Calculated properties

1. tetragonal Li2B4O7 (LB4) (space group I4_1cd, #110): rVV10, Reuss's bound, as under hydrostatic pressure bulk modulus 38 GPa
2. rhombohedral C2 Mg1 Na2 O6 (space group R-3, #148): revPBE+D3, Reuss's bound, as under hydrostatic pressure bulk modulus 65 GPa [measured: bulk modulus 71.1 GPa (single crystal, synchrotron single-crystal XRD in a diamond-anvil cell to 13.7 GPa)]
3. hcp osmium: PBE+D3 bulk modulus 422 GPa [measured: bulk modulus 405.2 GPa (300 K)]
4. spinel ZnGa2O4 (space group Fd-3m): RPBE bulk modulus 155 GPa [measured: bulk modulus 233 GPa (spinel)]
5. sinoite (disilicon dinitride oxide): BLYP bulk modulus 142 GPa
6. HoMnO3 (space group P63cm): BEEF-vdW bulk modulus 148 GPa
7. rock salt stannous telluride (space group Fm-3m, #225): rVV10 bulk modulus 41 GPa [measured: bulk modulus 44.7 GPa (cubic, single crystal, 150 K, from single-crystal elastic constants)]
8. cubic Al2 Ca3 O12 Si3 (space group Ia-3d, #230): r2SCANh bulk modulus 175 GPa [measured: bulk modulus 168.4 GPa (grossular garnet, 298 K, adiabatic, Brillouin scattering)]
9. YbTe (space group Fm-3m): vdW-DF2 bulk modulus 35 GPa [measured: bulk modulus 46 GPa (powder, high-pressure X-ray diffraction)]
10. rhombohedral elemental antimony: DFT-r2SCAN bulk modulus 34 GPa [measured: bulk modulus 41.1 GPa (298 K)]
11. AuGa2 (space group Fm-3m): DFT-PBE bulk modulus 68 GPa
12. rock-salt CaTe (space group Fm-3m): PET-MAD, Reuss's bound at 300 K, on a structure that the potential relaxed and DFT didn't bulk modulus 39 GPa [measured: bulk modulus 41.8 GPa (high-pressure X-ray diffraction)]
13. cubic perovskite rubidium calcium trifluoride: revTPSS bulk modulus 48 GPa [measured: bulk modulus 50.33 GPa (perovskite, 298 K, adiabatic, ultrasonic pulse)]
14. Ta4AlC3 MAX phase: PET-OMAD, Reuss's bound at 300 K, on a structure that the potential relaxed and DFT didn't bulk modulus 223 GPa [measured: bulk modulus 261 GPa (high-pressure X-ray diffraction)]
15. wurtzite beryllium monoxide: r2SCAN0 bulk modulus 237 GPa [measured: bulk modulus 224 GPa (wurtzite)]
16. zinc blende indium monophosphide (space group F-43m, #216): DFT-HSE06 bulk modulus 69 GPa [measured: bulk modulus 71 GPa (cubic)]